DFT results

Within r2SCAN+D3(BJ), the tantalum tungsten molybdenum selenide Ta<sub>2</sub>WMoSe<sub>8</sub> in P-6m2 is found to have a lattice constant a of 3.375 Å and a lattice constant c of 25.93 Å.
Substitutional Sr on the Ca site (SrCa) in calcium aluminum germanide CaAl<sub>3</sub>Ge in P1 (1 in 5) was studied in DFT-PBEsol, where its lattice constant a equals 4.279 Å, its lattice constant b equals 4.305 Å, its lattice constant c equals 6.319 Å, its mean distance from the doped site to its 16 nearest neighbours equals 3.405 Å and its change in volume per atom equals 1.265 %.
Within DFT-r2SCAN, substitutional Al on the Zn site (AlZn) in intermetallic Rh<sub>2</sub>NiZn<sub>4</sub> in I4/mmm (1 in 16) is found to have a lattice constant a of 5.743 Å, a lattice constant c of 5.999 Å, a mean distance from the doped site to its 6 nearest neighbours of 2.496 Å and a change in volume per atom of -0.004 %.
HgTeO<sub>3</sub> in P-1 was studied in DFT-HSE06, where its lattice constant a equals 6.349 Å, its lattice constant b equals 7.464 Å and its lattice constant c equals 7.761 Å.
Within DFT-r2SCAN, TiTaCo2Al4 in Pmm2 is found to have a lattice constant a of 2.889 Å, a lattice constant b of 4.320 Å and a lattice constant c of 8.972 Å.
Within DFT-r2SCAN, intermetallic Fe<sub>2</sub>RhPd<sub>9</sub> in P4/mmm is found to have a lattice constant a of 3.868 Å and a lattice constant c of 11.64 Å.
Within DFT-r2SCAN, Sb substituting for Ge in YAlGeO5 in Pbam (1 in 4) is found to have a lattice constant a of 7.211 Å, a lattice constant b of 8.462 Å, a lattice constant c of 5.687 Å, a mean distance from the doped site to its 5 nearest neighbours of 2.009 Å and a change in volume per atom of 2.443 %.
the europium gallium germanide EuGaGe in P6<sub>3</sub>/mmc was studied in DFT-PBEsol, where its lattice constant a equals 4.215 Å and its lattice constant c equals 17.09 Å. As measured, EuGaGe (P63/mmc) has a = 4.265 Å.
Within DFT-r2SCAN, substitutional Zn on the In site (ZnIn) in sodium indium sulfide Na<sub>5</sub>InS<sub>4</sub> in P2<sub>1</sub>/m (1 in 4) is found to have a lattice constant a of 6.669 Å, a lattice constant b of 8.781 Å, a lattice constant c of 7.805 Å, a mean distance from the doped site to its 4 nearest neighbours of 2.379 Å and a change in volume per atom of -1.525 %.
VPt3Zn2 in P4/mmm was studied in DFT-r2SCAN, where its lattice constant a equals 2.783 Å, its lattice constant c equals 10.95 Å, its density equals 15.02 g/cm³, its mean distance to the nearest neighbour equals 2.667 Å and its shortest distance between two atoms equals 2.662 Å.
Substitutional Ta on the Zr site (Ta<sub>Zr</sub>) in intermetallic Zr<sub>2</sub>VFe<sub>3</sub> in R-3m (1 in 8) was studied in DFT-r2SCAN (remark: doubtful), where its lattice constant a equals 5.065 Å, its lattice constant c equals 12.27 Å, its mean distance from the doped site to its 16 nearest neighbours equals 2.967 Å and its change in volume per atom equals -1.442 %.
Within DFT-PBEsol, substitutional Ti on the Co site (TiCo) in L12-ordered CoPt<sub>3</sub> (11.1% Ti) is found to have a lattice constant a of 3.839 Å, a mean distance from the doped site to its 12 nearest neighbours of 2.720 Å and a change in volume per atom of 0.664 %.
Na2ThP2 in P-3m1 was studied in DFT-HSE06, where its lattice constant a equals 4.366 Å, its lattice constant c equals 7.401 Å, its density equals 4.621 g/cm³, its mean distance to the nearest neighbour equals 2.851 Å and its shortest distance between two atoms equals 2.829 Å.
Substitutional P on the Te site (PTe) (site 1 of 2) in Y<sub>8</sub>GaTe<sub>4</sub>S<sub>3</sub> in R-3m (1 in 8) was studied in DFT-r2SCAN, where its lattice constant a equals 8.231 Å, its lattice constant c equals 20.70 Å, its mean distance from the doped site to its 6 nearest neighbours equals 2.876 Å and its change in volume per atom equals -1.851 %.
Within DFT-HSE06, Re substituting for Sr in cubic SrTiO3 in Pm-3m (1 in 8) (remark: doubtful: the cell's symmetry or starting geometry may have kept it from a lower structure) is found to have a lattice constant a of 3.889 Å, a mean distance from the doped site to its 12 nearest neighbours of 2.747 Å and a change in volume per atom of -0.427 %.
Substitutional Co on the Ni site (CoNi) in intermetallic MnFePt<sub>2</sub>Ni<sub>2</sub> in P1 (1 in 8) was studied in DFT-PBEsol, where its lattice constant a equals 2.657 Å, its lattice constant b equals 4.418 Å, its lattice constant c equals 6.340 Å, its mean distance from the doped site to its 12 nearest neighbours equals 2.605 Å and its change in volume per atom equals -0.085 %.
Substitutional Bi on the Ca site (Bi<sub>Ca</sub>) in calcium vanadium oxide CaV<sub>2</sub>O<sub>5</sub> in P2<sub>1</sub>/m (1 in 4) was studied in DFT-r2SCAN, where its lattice constant a equals 4.924 Å, its lattice constant b equals 3.598 Å, its lattice constant c equals 11.31 Å, its mean distance from the doped site to its 8 nearest neighbours equals 2.479 Å and its change in volume per atom equals 0.647 %.
Within DFT-r2SCAN, substitutional Sn on the Bi site (SnBi) in intermetallic Y<sub>4</sub>Bi<sub>3</sub> in I-43d (1 in 12) is found to have a lattice constant a of 9.371 Å, a mean distance from the doped site to its 8 nearest neighbours of 3.196 Å and a change in volume per atom of -0.181 %.
RuNiGe4 in Fmmm was studied in DFT-r2SCAN, where its lattice constant a equals 8.289 Å, its lattice constant b equals 8.289 Å and its lattice constant c equals 10.49 Å.
Within DFT-r2SCAN, W substituting for Mg in Mg2Si in Fm-3m (1 in 32) is found to have a lattice constant a of 6.315 Å, a mean distance from the doped site to its 4 nearest neighbours of 2.593 Å and a change in volume per atom of -1.105 %.
Within DFT-r2SCAN, substitutional Cu on the vanadium site (Cu<sub>V</sub>) in magnesium vanadium oxide MgV<sub>2</sub>O<sub>5</sub> in Cmcm (1 in 12) is found to have a lattice constant a of 3.658 Å, a lattice constant b of 9.999 Å, a lattice constant c of 11.02 Å, a mean distance from the doped site to its nearest neighbour of 1.734 Å and a change in volume per atom of -0.095 %.
Substitutional In on the Ge site (InGe) in a sheet of GeGaSbSe (1 in 9) was studied in DFT-r2SCAN, where its lattice constant a equals 3.947 Å, its height between the outermost atoms equals 5.044 Å, its mean distance from the doped site to its 4 nearest neighbours equals 2.744 Å and its change in area per atom equals -0.684 %.
Within DFT-r2SCAN, substitutional Ti on the Mn site (TiMn) in manganese nickel fluoride MnNiF<sub>6</sub> in R-3 (1 in 4) is found to have a lattice constant a of 4.945 Å, a lattice constant c of 13.22 Å, a mean distance from the doped site to its 6 nearest neighbours of 1.867 Å and a change in volume per atom of 2.233 %.
the lanthanum aluminum selenide LaAlSe<sub>2</sub> in Pmc2<sub>1</sub> was studied in DFT-HSE06, where its lattice constant a equals 4.140 Å, its lattice constant b equals 5.896 Å, its lattice constant c equals 8.066 Å, its density equals 5.463 g/cm³, its mean distance to the nearest neighbour equals 2.633 Å and its mean distance from Al to its nearest neighbour equals 2.443 Å.
Substitutional Hg on the Zn site (HgZn) (next to 2 Ge and 1 Zn) in lanthanum zinc germanide La<sub>2</sub>Zn<sub>3</sub>Ge in Pmm2 (1 in 12) was studied in DFT-r2SCAN, where its lattice constant a equals 4.227 Å, its lattice constant b equals 4.370 Å, its lattice constant c equals 7.719 Å, its mean distance from the doped site to its 3 nearest neighbours equals 2.688 Å and its change in volume per atom equals 1.358 %.
Within DFT-r2SCAN, the magnesium zinc oxide Mg<sub>3</sub>Zn<sub>4</sub>O<sub>7</sub> in C2/m is found to have a lattice constant a of 13.06 Å, a lattice constant b of 3.004 Å and a lattice constant c of 7.338 Å.
Within DFT-r2SCAN, substitutional Lu on the La site (LuLa) (site 2 of 2) in lanthanum platinum germanide La<sub>3</sub>Pt<sub>2</sub>Ge<sub>4</sub> in C2/m (11.1% Lu) is found to have a lattice constant a of 11.34 Å, a lattice constant b of 4.348 Å, a lattice constant c of 8.523 Å, a mean distance from the doped site to its 12 nearest neighbours of 3.228 Å and a change in volume per atom of -1.691 %.
intermetallic Ta<sub>2</sub>Cr<sub>3</sub>Fe in R-3m was studied in DFT-PBEsol, where its lattice constant a equals 4.767 Å, its lattice constant c equals 12.08 Å, its density equals 12.02 g/cm³, its mean distance to the nearest neighbour equals 2.531 Å and its mean distance from Cr to its 6 nearest neighbours equals 2.402 Å.
UPTe in I4/mmm was studied in DFT-PBEsol, where its lattice constant a equals 4.013 Å and its lattice constant c equals 16.50 Å. Measurements on it find a = 4.1, c = 17.026 Å (powder, X-ray diffraction).
Substitutional Mg on the Cu site (MgCu) in copper manganese zirconium sulfide Cu<sub>2</sub>MnZrS<sub>4</sub> in Fmm2 (1 in 8) was studied in DFT-PBEsol, where its lattice constant a equals 7.638 Å, its lattice constant b equals 7.641 Å, its lattice constant c equals 10.59 Å, its mean distance from the doped site to its 4 nearest neighbours equals 2.452 Å and its change in volume per atom equals -0.498 %.
Within DFT-r2SCAN, K on the Rb site in RbCaF3 (rubidium calcium fluoride) in P4/mbm, No. 127 (1/6 substitution) is found to have a lattice constant a of 6.232 Å, a lattice constant c of 4.470 Å, a mean distance from the doped site to its 12 nearest neighbours of 3.122 Å and a change in volume per atom of -0.873 %.
Within DFT-r2SCAN, substitutional P on the N site (PN) (site 1 of 2) in In<sub>3</sub>N<sub>2</sub>As in P3m1 (1 in 8) is found to have a lattice constant a of 3.804 Å, a lattice constant c of 9.625 Å, a mean distance from the doped site to its 4 nearest neighbours of 2.512 Å and a change in volume per atom of 4.297 %.